formula & space group & case & lab value & method & remark & calculated band gap E$_{g}$ [eV] \\
\hline
rock-salt YN & Fm-3m & - & band gap = 1.5 eV & GW (G0W0@r²SCAN) & - & 0.8 \\
RbCd$_{4}$P$_{2}$Sb & R$\bar{3}$m & lattice parameters set to RbCd$_{4}$P$_{2}$As values & - & HSE & - & 0.5 \\
C$_{4}$H$_{5}$N$_{3}$O$_{2}$ & P1 & under an applied pressure of 3 GPa & - & r²SCAN+D3(BJ) & - & 2.2 \\
reidite (zirconium silicate) & - & -0.75% biaxial strain parallel to (110) & unstrained ZrSiO4 (I41/amd): band gap = 7.1 eV (estimate from synchrotron-excited luminescence spectra) & CAM-B3LYP & - & 9.4 \\
Pt$_{6}$Cu$_{2}$Zn & Fmmm & lattice parameters set to Au$_{6}$Cu$_{2}$Zn values & - & HSE & doubtful: it relaxed to a cell whose proportions differ from the given one's by over 8% & 0.0 \\
Ca5Mg & C2/m & - & - & HSEsol & doubtful: it relaxed to a cell whose proportions differ from the given one's by over 8% & 0.0 \\
Mg5Cd & Amm2 & on the lattice of Mg5In & - & HSE & - & 0.0 \\
HfTiAl & P6$_{3}$/mmc & - & - & DFT-LDA & - & 0.0 \\
BaPbSn$_{2}$O$_{6}$ & R32 & - & - & HSE & - & 2.8 \\
Mg$_{4}$NiPtS$_{8}$ & C2/m & ε = +1.6% along [100], all other strain components zero & - & DFT-LDA & - & 0.0 \\
Ga$_{4}$BPAs$_{4}$ & Imm2 & ε$_{biax}$ = +2% in the (100) plane, all other strains zero & - & GW (G0W0@r²SCAN) & - & 0.9 \\
ZrPt$_{2}$SSe$_{5}$ & P3m1 & - & - & rev-vdW-DF2+SOC & - & 0.0 \\
La2Pt2CuAuZn4 & P-4m2 & - & - & r²SCAN & - & 0.0 \\
CaPt$_{4}$In$_{2}$Sn & R$\bar{3}$m & - & - & HSE03 & - & 0.0 \\
CdSiCl$_{6}$ & R$\bar{3}$ & - & - & optB86b-vdW & - & 2.3 \\
La$_{3}$Sc$_{2}$In$_{2}$N$_{7}$ & I4/mmm & lattice parameters set to Y$_{3}$Sc$_{2}$In$_{2}$N$_{7}$ values & - & r²SCAN & - & 0.0 \\
silver aluminum selenide (AgAlSe$_{2}$) & P$\bar{4}$m2 & - & AgAlSe2 (I-42d): band gap = 2.55 eV & mBEEF & - & 1.5 \\
B$_{6}$NP$_{5}$ & Pmm2 & - & - & r²SCAN & - & 1.1 \\
ordered Ga$_{0.8}$Al$_{0.2}$Sb & Cm & -0.75% [0001] uniaxial strain & Ga0.8Al0.2Sb (alloy, F-43m): band gap = 0.94 eV (300 K, cast ingot, p-type 8.6e17 to 2.8e18 cm-3, optical) & TPSS & - & 0.2 \\
Mn$_{3}$Fe$_{2}$Ni & P3m1 & - & - & GGA-PBEsol & - & 0.0 \\
Ti$_{2}$IrPtNi$_{2}$Zn$_{2}$ & P$\bar{4}$m2 & - & - & BLYP & - & 0.0 \\
ordered Sn$_{0.5}$Si$_{0.5}$O$_{2}$ & P312 & P312 atomic arrangement with 12% mixed pairs & - & HSE & - & 4.0 \\
Mg$_{2}$HfGeO$_{6}$ & R3 & +1.2% [0001] uniaxial strain & - & GGA-PBEsol & - & 3.9 \\
1T-palladium diselenide & - & +1% [1$\bar{1}$00] uniaxial strain & unstrained PdSe2 (layered pentagonal, Pbca): band gap = 0.49 eV (300 K, photoconductor spectral response) & HSEsol & - & 0.0 \\